DFT results

| Formula | Space group | System | Method | Volume [Å³/atom] | experiment |
|---|---|---|---|---|---|
| CrAu₂O₂ | P3̄m1 | biaxially strained by -1% in the (0001) plane | r2SCAN+rVV10 | 12.7 | - |
| BaLaTe2 | R-3m | - | r2SCAN+D3(BJ) | 37.7 | - |
| Mg₂BaGe₂ | I4/mmm | - | HSE06 | 24.7 | volume = 24.71 Å³/atom (diffraction) |
| SiGe | Pmma | external pressure of 2 GPa | SevenNet-l3i5 (machine-learned potential) | 21.4 | - |
| Ge5C | P3m1 | - | r2SCAN+rVV10 | 19.2 | - |
| Al₂BaO₄ | Ama2 | biaxially strained by -1% in the (001) plane | AM05 | 14.8 | unstrained Al2BaO4 (P6322): volume = 14.82 Å³/atom (diffraction) |
| BaRh2Cd | R-3m | - | PET-OMat-S (machine-learned potential) | 26.5 | - |
| SnS₂ | Pa3̄ | - | OFR2 | 25.5 | - |
| SnGeSi₄ | P3m1 | uniaxially strained by -0.8% along [0001] | PET-MAD-S 1.6 (machine-learned potential) | 22.7 | - |
| Al4Ga | I4/m | - | TPSS | 16.4 | - |
| Hf₂N₂O | C2/m | - | r2SCAN | 13.5 | - |
| ZnIr₂Ge | Fm3̄m | - | rSCAN | 13.8 | - |